According to r2SCAN, TiWPt2Al4 (space group Pmm2) (-1% isotropic strain within the (001) plane) has a computed E_g of 0.00 eV.
At the PET-OMat-S (machine-learned potential) level, MnNi3Co3Pt (space group P4mm) shows a C44 of 121.8 GPa, a Poisson's ratio (Voigt–Reuss–Hill average) of 0.271, a longitudinal wave speed c_L in a polycrystal of 5.168 km/s, a polycrystalline transverse sound velocity of 2.895 km/s and a Θ_D (elastic) of 421.6 K.
According to r2SCAN+rVV10, Pt10InPb (space group Pmmm) has an E_form of -0.16 eV/atom.
According to MACE-MPA-0 (machine-learned potential), Ti5Al2CN2 (space group R-3m) has a B_0 of 163 GPa.
According to PET-OMat-S (machine-learned potential), Hf3Zr3PtSb2 (space group P-62m) (+1% isotropic strain within the (0001) plane) has a volume of 21.9 Å³ per atom.
At the MACE-MPA-0+D3(BJ) (machine-learned potential) level, Sr2CaSnO (space group P4/mmm) shows an E_form of -1.69 eV/atom.
At the PBEsol+U level, Li2MoSe4 (space group Fd-3m) shows a harmonic mean of the directional hole effective masses of 0.399 m_0, a Hill-averaged shear modulus G_H of 13.58 GPa, a VRH Young's modulus of 35.64 GPa, a C11 of 54.94 GPa and a C12 of 19.89 GPa.
At the r2SCAN level, Cd3Zn2Se3Te2 (space group Cm) (-0.75% uniaxial strain along [100]) shows an energy difference ΔE with respect to the unstrained lattice of 0.355 meV per atom and a σ (uniaxial, tension positive) of -0.445 GPa.
At the MACE-MPA-0 (machine-learned potential) level, NbMoN2 (space group Pmma) shows a volume of 10.5 Å³ per atom.
According to PET-MAD-S 1.6 (machine-learned potential), Ru2B3 (space group P63/mmc) (pressurized to 10 GPa) has a volume of 9.1 Å³ per atom. When Ru2B3 (P63/mmc) at ambient pressure is measured, the volume is 9.36 Å³/atom (diffraction).
At the r2SCAN+D3(BJ) level, C8H8BrNSe2 (space group P21) shows an effective mass of electrons of 2.32 m_0.
At the evGW0@r2SCAN level, C4H12Br4FeAs (space group F-43m) (pressurized to 3 GPa) shows a computed E_g of 5.24 eV.
According to PBEsol, GdMnRuSi2 (space group I-4m2) (on the lattice of GdMnRuGe2) has an average nearest-neighbor distance ⟨d_NN⟩ of 2.554 Å and an average Si-site bond length (5 nearest neighbors) of 2.451 Å.
At the r2SCAN level, Mn2Ge (space group P63/mmc) (ε_[0001] = -2%, uniaxial) shows a total magnetic moment per atom of 1.87 μ_B/atom.
At the r2SCAN level, Ti4AlC2Se (space group P-6m2) shows a crystal density of 4.862 g/cm3, an average nearest-neighbor distance ⟨d_NN⟩ of 2.292 Å, a lattice parameter along the a axis of 3.164 Å, a unit-cell parameter c of 12.66 Å and an average Ti-site bond length (3 nearest neighbors) of 2.143 Å.
At the PET-MAD-S 1.6+D3(BJ) (machine-learned potential) level, C17H15NO4 (space group P1) (remark: doubtful: the cell isn't fully relaxed) shows a volume of 9.4 Å³ per atom. In the lab, it shows a volume of 10.02 Å³/atom (293 K, diffraction).